According to MACE-MPA-0 (machine-learned potential), Ge5Si (P3m1) (+2.25% equibiaxial strain in (11-20), other strain components zero) has a wavenumber of the lowest-lying optical phonon at the Brillouin zone centre (negative if imaginary) of 63.30 cm-1.
At the r2SCAN meta-GGA level, a 2D slab of ReSSe (remark: doubtful: it includes the strain energy of another functional's geometry) shows a formation energy per atom of -0.34 eV atom⁻¹.
According to PET-OMAD-S (machine-learned potential), In3AlN4 (Cm) (biaxially strained by +1.5% in the (001) plane) has a cell volume per atom of 14.4 A^3/atom.
According to r2SCAN+rVV10, Hf2Ti5N7 (C2/m) (C2/m-ordered, unlike-pair fraction 52%) has a density of states within about 0.4 eV of the Fermi energy of 0.412 states/eV per atom.
At the PET-OMat-S (machine-learned potential) level, Zn3Ge2 (P4/mbm) shows a wavenumber of the lowest-lying optical phonon at the Brillouin zone centre (negative if imaginary) of -44.85 cm-1.
At the PBE0 level, ZnNi3O4 (R-3m) shows a highest spin magnetic moment among all atomic sites of 1.654 μ_B.
At the MACE-MPA-0 (machine-learned potential) level, Cr3MoAs4 (P2/m) (remark: doubtful: it relaxed to a cell whose proportions differ from the given one's by over 8%) shows a bulk elastic modulus of 96 GPa.
At the DFT (PBEsol) level, TaSi (Cmmm) shows a bulk elastic modulus of 193 GPa.
At the DFT (PBE) level, Ti3Ta3Al2C4 (P-3m1) (biaxially strained by -1.6% in the (11-20) plane) shows a density of states within about 0.4 eV of the Fermi energy of 0.289 states/eV per atom, a strain energy of 9.445 meV atom⁻¹ and a mean biaxial stress (tension positive) of -6.986 GPa.
In the lab, unstrained GaS (β, P63/mmc) shows a highest zone-centre phonon of 360.6 cm⁻¹ (single crystal, 298 K, A1g, highest Raman-active mode, Raman scattering). According to PBE+D3(BJ), hexagonal GaS (-1.5% [1-100] uniaxial strain) (remark: without LO-TO splitting) has a maximum zone-center phonon frequency (no LO-TO splitting) of 363 cm-1.
According to r2SCAN meta-GGA, Pb2NbSnO6 (I4/m) (remark: doubtful: two programs disagree under PBEsol) has a lattice parameter a of 5.732 Å, a unit-cell parameter c of 8.309 Å and an avg. NN distance at the Pb site (12 neighbors) of 2.899 Å.
At the DFT (PBE) level, Ba3PbS4 (Pm-3m) shows a calculated energy gap of 1.78 eV.
As measured, unstrained SnO2 (rutile, P42/mnm) has a band gap of 3.8 eV (powder, UV-vis-NIR diffuse reflectance). At the HSE06@PBE level, anatase-type SnO2 (biaxially strained by +2.4% in the (001) plane) shows a calculated direct gap Eg,dir of 3.564 eV.
At the SCAN level, Ta3Co8Al (C2/m) (at 4.5 GPa) shows a density of states within about 0.4 eV of the Fermi energy of 0.535 states/eV per atom.
According to DFT (PBEsol), Al5C3P (P6_3mc) has a formation energy per atom of -0.11 eV atom⁻¹.
According to PET-MAD-S 1.6 (machine-learned potential), NbW2Ge6 (C222) (remark: without LO-TO splitting) has a maximum zone-center phonon frequency (no LO-TO splitting) of 263 cm-1.
Experimentally, BaZr0.5Sn0.5O3 (alloy, Pm-3m) has a band gap of 4.2 eV (UV-vis diffuse reflectance at room temperature). At the HSE06@PBE level, Ba2ZrSnO6 (P4/mmm) shows a calculated direct gap Eg,dir of 3.879 eV.
According to DFT (PBEsol), Pb5SeTe4 (R-3m) (-3% [11-20] uniaxial strain) has a calculated energy gap of 0.25 eV.
According to PET-OMat-S (machine-learned potential), RhCuSbAs (P3m1) has a formation energy per atom of -0.18 eV atom⁻¹.
At the MACE-MPA-0 (machine-learned potential) level, Ag (Fm-3m) (+3% [110] uniaxial strain) shows a strain energy of 2.880 meV atom⁻¹ and a uniaxial normal stress (compression negative) of 1.508 GPa.
According to TPSS, Cu2AlGaO4 (P-3m1) (biaxially strained by -1% in the (0001) plane) has a cell volume per atom of 10.4 A^3/atom.
According to rev-vdW-DF2, CdSn5O6 (P4mm) has a cell volume per atom of 18.1 A^3/atom.
According to PW91, Nb2TiRe (P2/m) (+2.4% biaxial strain in the (001) plane) has a calculated energy gap of 0.00 eV.
According to HSE06 hybrid DFT, a 2D slab of H2ZnO2 (biaxial in-plane strain ε = +1%) has an electron affinity χ of 1.15 eV.